Computed values

AlB2-type B2Ti (space group P6/mmm, #191) by r²SCAN+rVV10 => cell parameter a 3.023 Å, c 3.215 Å [experiment: a = 3.028 Å (hexagonal)]
Nb2O15Pb2Se4 (space group C2/c, #15) by revPBE => cell parameter a 27.175 Å, unit-cell parameter b 7.382 Å, c 8.043 Å, beta 94.36 deg
CsO3V (space group Pbcm, #57) by rVV10 => cell parameter a 5.408 Å, unit-cell parameter b 12.131 Å, c 5.824 Å [experiment: a = 5.393, b = 12.249, c = 5.786 Å (diffraction, on the paper's own axes)]
AlCl3 (space group C2/m, #12) by DFT-PBE => cell parameter a 6.029 Å, unit-cell parameter b 10.442 Å, c 7.066 Å, beta 105.35 deg [experiment: a = 5.914, b = 10.234, c = 6.148 Å (diffraction structure refinement, on the paper's own axes)]
Br3Cr (space group R-3, #148) by r²SCANh => cell parameter a 6.381 Å, c 19.215 Å [experiment: a = 6.302 Å (rhombohedral BiI3-type)]
BaTm2CuO5 (space group Pnma) by DFT-PBEsol => cell parameter a 11.939 Å, unit-cell parameter b 5.559 Å, c 7.003 Å [experiment: a = 12.095, b = 5.6, c = 7.06 Å (diffraction, on the paper's own axes)]
AgI3O9Pd (space group P-1, #2) by BEEF-vdW => cell parameter a 7.474 Å, unit-cell parameter b 8.533 Å, c 8.914 Å, α 62.95 deg, beta 76.67 deg, lattice angle γ 82.86 deg
CsCl-type GaRu by DFT-PBE => cell parameter a 3.028 Å [experiment: a = 3.01 Å (CsCl type)]
Heusler Mn2VGa (space group Fm-3m) by LAK => cell parameter a 6.203 Å [experiment: a = 5.914 Å (polycrystal, powder XRD)]
NiB (space group Cmcm) by LAK => cell parameter a 2.986 Å, unit-cell parameter b 7.382 Å, c 2.969 Å [experiment: a = 2.93 Å (oC8, on the paper's own axes)]
cubic NU by vdW-DF3-opt2 => cell parameter a 4.843 Å [experiment: a = 4.88 Å (face-centred cubic)]
PRbSe6 (space group Pca21, #29) by r²SCANh => cell parameter a 11.969 Å, unit-cell parameter b 6.991 Å, c 11.705 Å [experiment: a = 11.776, b = 6.858, c = 11.46 Å (293 K, diffraction, on the paper's own axes)]
cubic perovskite CaF3Rb by revPBE => cell parameter a 4.590 Å [experiment: a = 4.452 Å]
Be2SiO4 (space group R-3) by BEEF-vdW => cell parameter a 12.603 Å, c 8.341 Å [experiment: a = 12.45, c = 8.23 Å (phenakite)]
body-centered cubic Ta by SCAN => cell parameter a 3.272 Å [experiment: a = 3.296 Å (polycrystal, 298 K)]
1T-NiTe2 (space group P-3m1) by vdW-DF2 => cell parameter a 4.019 Å, c 5.783 Å [experiment: a = 3.86, c = 5.3 Å (CdI2 type (C6))]